Simulation summary

compound  symmetry  system  theory  remark  result  expt.
intermetallic Hf$_2$TaNi  P4/mmm  -  DFT (r2SCAN)  -  c-axis resistivity–mean free path product 19.96 10⁻¹⁶ Ω m²  -
Ga$_2$NP  P3m1  -  WC  doubtful: the average over energy may be far from the value at the Fermi level itself, and can even change the other way  electronic DOS in a window of about ±0.2 eV centered on the Fermi energy 0.087 states/eV per atom  -
intermetallic Nb$_4$Mo$_3$Pt  Pmmm  -  OFR2  -  volume per atom 16.4 Å³ per atom  -
GaSeBr  P2$_1$/m  -  DD-RSH-CAM  -  calculated energy band gap 3.67 eV  -
intermetallic Sc$_2$AuIn  P4/mmm  at 2 gigapascals  hybrid DFT (HSE06)  -  volume per atom 20.6 Å³ per atom  -
tungsten germanide WGe$_2$  I4/mmm  under biaxial strain of -1% in the (001) plane  DFT (PBEsol)  without LO-TO splitting  highest optical phonon frequency at Γ 269 1/cm  -
Ba4BiTe2Br  I4/mmm  -  r2SCAN+D4  -  lowest zone-centre optic mode frequency (negative when imaginary) 40.61 1/cm  -
Hf3Ag  P4/mmm  -  hybrid DFT (HSE06)  -  K$_0$ 107 GPa  -
lithium fluoride LiF$_2$  P$\bar{1}$  -  PBEsol+D3  -  calculated direct band gap 2.630 eV  -
barium lead strontium oxide Ba$_2$PbSrO$_4$  P4/mmm  -  DFT-LDA  -  volume per atom 18.4 Å³ per atom  -
intermetallic MnNb$_2$Rh$_3$  P4/mmm  -  DFT (r2SCAN)  not the ground state  volume per atom 15.2 Å³ per atom  -
1T-HfS$_2$  P$\bar{3}$m1  sheared by +1.2% between the [1$\bar{1}$00] and [11$\bar{2}$0] axes  DD-RSH-CAM  -  calculated energy band gap 1.83 eV  unstrained HfS2 (1T octahedral layered, P-3m1): band gap 1.96 eV